Calculated properties

chalcopyrite-type ZnSiP2 by HSE -> calculated bandgap energy 2.0 eV [observed: band gap 2.1 eV (chalcopyrite, earlier experiments on single crystals)]